Calculated properties

When a neutral Cu vacancy in La2Pd2Cu (Immm) (40-atom cell) is calculated with r2SCAN, the mean outward shift of the defect site's first shell of neighbours is 0.053 Å and the largest shift of a host atom is 0.061 Å.
When a substitutional W impurity at the Zr site in tetragonal Zr2Cu2GeSiP2 (P-4m2, tetragonal) (1 out of 8) is calculated with HSE06, the density of states within about 0.4 eV of the Fermi level is 0.217 states/eV per atom.
We ran PBEsol on orthorhombic Bi2WO6 (bismuth tungsten oxide) (Aea2, orthorhombic) and found that its formation energy is -1.76 eV/atom. Experimentally, Bi2WO6 (Pca21) has a formation enthalpy of -1.659 eV/atom (oxide-melt solution calorimetry).
We ran HSE06 on the (001) surface of Sr3SiO (Pnma) (3.5 Å film) and found that its electron affinity is 2.21 eV.
When the tetragonal intermetallic Mg2Sc2Co(001) surface (I4/mmm, tetragonal) (film thickness 10.0 Å) is calculated with LDA, the work function is 3.16 eV.
We ran rigid-ion Morse (force field) on the monoclinic MgZnSi2O6(001) surface (C2/c, monoclinic) (film thickness 5.0 Å) and found that its surface energy is 1.55 J/m2.
We ran PBEsol on tetragonal BaVNiAs2 (barium vanadium nickel arsenide) (I-4m2, tetragonal) and found that its formation energy is -0.75 eV/atom.
When a substitutional In impurity at the Ge site (4-fold site) in orthorhombic La2AgZn4Ge3 (lanthanum silver zinc germanide) (C222, orthorhombic) (1 out of 9) is calculated with HSE06 (remark: doubtful: it includes the strain energy of another functional's geometry), the substitution energy is 0.02 eV.
We ran r2SCAN on a neutral native Au interstitial in tetragonal intermetallic Sr2Au3Zn4Al (P-4m2, tetragonal) (supercell of 30 atoms) and found that its density of states within about 0.4 eV of the Fermi level is 0.410 states/eV per atom.
We ran r2SCAN on monoclinic intermetallic SrHg2InBi (C2/m, monoclinic) and found that its lattice constant a is 12.80 Å, its lattice constant b is 5.158 Å, its lattice constant c is 10.20 Å, its density is 9.153 g/cm³, its mean distance to the nearest neighbour is 2.991 Å and its β of the conventional cell is 118.9 °.
We ran SG4 on a neutral Sc monovacancy (site 2 of 5) in orthorhombic Sc5Te2 (scandium telluride) (Cmcm, orthorhombic) (28-atom supercell, Sc-rich conditions) (remark: doubtful: it includes the strain energy of another functional's geometry) and found that its formation energy is 0.85 eV.
When the (001) surface of BaCa (P4/nmm) (9.0 Å film) is calculated with HSE06, the density of states within about 0.2 eV of the Fermi level is 1.011 states/eV per atom.